Calculated properties

PBEsol gives wurtzite MgO in P63mc a volume per atom of 11.8 Å³ per atom. In the lab, MgO (Fm-3m) shows a volume of 9.34 Å³/atom (296 K, diffraction).
MACE-MPA-0 (machine-learned potential) gives In3Ga2As4Sb in Imm2 an isotropic shear modulus μ (Hill approximation) of 22.48 GPa, a Young's modulus (Voigt–Reuss–Hill average) of 58.84 GPa, a Poisson's ratio (Hill) of 0.309, a theoretical Vickers hardness (H_v, empirical model) of 3.395 GPa, a longitudinal wave speed c_L in a polycrystal of 3.930 km/s and an aggregate shear-wave velocity V_S of 2.067 km/s.
PBEsol predicts that a neutral Zr-on-Ru antisite in B2 ZrRu in Pm-3m (32-atom cell) has a near-Fermi-level density of states (DOS, window half-width ≈ 0.4 eV) of 0.496 states/eV per atom.
PET-OMat-S (machine-learned potential) predicts that a sheet of S2 Se2 Sn1 Zr1 in P2/m, monoclinic (thickness 1 layer) (remark: doubtful: it includes the strain energy of another functional's geometry) has an E_form of -0.87 eV atom⁻¹.
SevenNet-l3i5 (machine-learned potential) predicts that a sheet of O1 S2 Sb2 has an E_form of -0.60 eV atom⁻¹.
LDA predicts that the (11-20) facet of Al4 Ga1 Sb5 in R3m, rhombohedral (8.8 Å thick layer) (remark: doubtful: it includes the strain energy of another functional's geometry) has a surface energy σ of 0.71 J m-2.
r2SCAN+rVV10 gives Al substituting for Co in TiNbCo4 in F-43m (1 in 16) (remark: doubtful: it includes the strain energy of another functional's geometry) a substitution energy E_sub of -0.71 eV.
PBE gives the (010) surface of Pb2Si in Imm2 (20.8 Å film) (remark: doubtful: the cells may differ in a second way, such as a distortion that only some of them made, so their differences needn't come from the stated change) a mean NN distance of 2.765 Å, a height difference between the highest and lowest nuclei in the film of 15.97 Å and a shortest nearest-neighbor distance of 2.358 Å.